Computed values

DFT-PBEsol predicts that Y₂O₂Te (yttrium oxytelluride) (I4/mmm, #139) has a polycrystalline shear modulus in the Voigt-Reuss-Hill approximation of 44.16 GPa, a Hill-averaged Young's modulus of 113.2 GPa, an elastic stiffness c11 of 195.8 GPa, an elastic stiffness c12 of 46.96 GPa and an elastic stiffness c13 of 43.25 GPa.

HSEsol predicts that Au1 Ba1 Ga1 Ge2 (I4̄m2, #119) has a D(E) averaged from about 0.2 eV below to about 0.2 eV above E_F of 0.219 states/eV per atom.

DFT-PBEsol gives Ba1 In2 O4 (Fd3̄m, #227) (at 6 GPa) a frequency of the lowest Γ-point optical mode (negative values denote imaginary frequencies) of 89.32 1/cm, a one-third of the trace of the high-frequency dielectric tensor of 4.370, a n_∞ (orientational average) of 2.091 and an extraordinary minus ordinary refractive index of 0.000.

DFT (LDA) predicts that SrO2 (C2/c) has a formation enthalpy of -2.30 eV atom⁻¹. In the lab, SrO2 (I4/mmm) shows a formation enthalpy of -641.42 kJ/mol (298 K).

DFT-HSE06 predicts that Al1 Ga1 In2 N1 Sb3 (Pmm2, #25) has a highest phonon frequency at q = 0 for the cell used in the calculation of 508.0 1/cm.

rev-vdW-DF2 gives Ba1 F1 Se2 Y1 (P4/mmm, #123) an electron effective mass of 0.31 m₀.

DFT-PBEsol gives Lu1 O8 V2 Y1 (I4̄, #82) a frequency of the lowest Γ-point optical mode (negative values denote imaginary frequencies) of 126.0 1/cm, a one-third of the trace of the high-frequency dielectric tensor of 5.199, a n_∞ (orientational average) of 2.280 and an extraordinary minus ordinary refractive index of -0.111.

DFT-r2SCAN gives Br1 Cl1 Sr1 (R3̄m, #166) (+0.5% biaxial strain in the (11-20) plane) (remark: without LO-TO splitting) a top zone-centre optical mode of 175 1/cm.

r2SCAN+D3(BJ) gives OsHCl6 (C2/m) (at 2 GPa) a magnetization M of 0.00 μ_B/atom.

r2SCAN+D3(BJ) predicts that CdTiO₃ (cadmium titanate) (R3c, #161) has a formation enthalpy of -2.55 eV atom⁻¹. In the lab, CdTiO3 (R-3) shows a formation enthalpy of -1231 kJ/mol (298 K, Barin's thermochemical tables).

TM predicts that Cu2HgGeSe2Te2 (Fmm2) (remark: doubtful: it includes the strain energy of another functional's geometry) has a formation enthalpy of -0.08 eV atom⁻¹.

PET-OMAD-S (machine-learned potential) predicts that CuTlSe2 (P-4m2) (remark: without LO-TO splitting) has a top zone-centre optical mode of 191 1/cm.

DFT-r2SCAN predicts that BaScIn2 (P4/mmm) (on the lattice of BaYIn2) has a D(E) averaged from about 0.2 eV below to about 0.2 eV above E_F of 0.760 states/eV per atom and a mean carrier speed at the Fermi energy of 4.271 10⁵ m/s.

MACE-MPA-0 (machine-learned potential) gives C2 Ga1 In1 Nb4 (P6̄m2, #187) a frequency of the lowest Γ-point optical mode (negative values denote imaginary frequencies) of 68.48 1/cm.

DFT-PBEsol predicts that Ba2 Mg1 S3 (P3̄m1, #164) has a static dielectric constant of 17.0.

DFT-HSE06 predicts that As1 K1 Sn1 (R3m, #160) has a calculated lowest direct bandgap of 1.061 eV.